Task: estimate the DFT-PBE result for the point defect Cu_Sn in a sheet of SnSb2Te4 (1 in 4).
Answer: work function φ 4.9 eV

Task: estimate the PET-OMAD-S (machine-learned potential) result for a neutral Si vacancy in Ge7Si (Pmm2) (under +3% of biaxial strain in the (100) plane ({110} on the underlying cubic axes), 32-atom cell, Si-rich).
Answer: defect formation enthalpy ΔH_f 2.5 eV

Task: estimate the MACE-MPA-0 (machine-learned potential) result for the Ni-Zn-Al compound NiZnAl2 (P21/m, monoclinic).
Answer: modulus of rigidity (Hill average) 46.26 GPa and E_VRH 119.5 GPa

Q: What does DFT-PBE give for the Ge2Sb2Se5(010) surface (Cm, monoclinic) (11.2 Å film)?
A: The theoretical min. direct gap is 0.598 eV.

Task: estimate the r2SCAN+rVV10 result for a sheet of LaYGeI2 (R3m) (1 layer) (remark: doubtful).
Answer: IP 4.8 eV

Q: What does DFT-HSE06 give for the alpha-quartz SiO2(10-10) surface (P3221, trigonal) (11.4 Å film) (remark: doubtful: the cell's symmetry or starting geometry may have kept it from a lower structure)?
A: The E_vac − E_CBM is 4.2 eV.
Measurements on SiO2 (amorphous) find an electron affinity of 0.9 eV (298 K).

Task: estimate the DFT-HSE06 result for 2H-WSSe (P63mc, hexagonal).
Answer: theoretical min. direct gap 2.120 eV
Experiment gives WSSe (alloy, P63/mmc) an optical gap of 1.77 eV (1 layer, micro-photoluminescence peak).

Task: estimate the DFT-PBE result for lanthanum scandium oxide (LaScO3) (P21/m, monoclinic).
Answer: theoretical E_gap 3.9 eV
Experiment gives LaScO3 (Pnma) a band gap of 6.0 eV (onset of optical conductivity).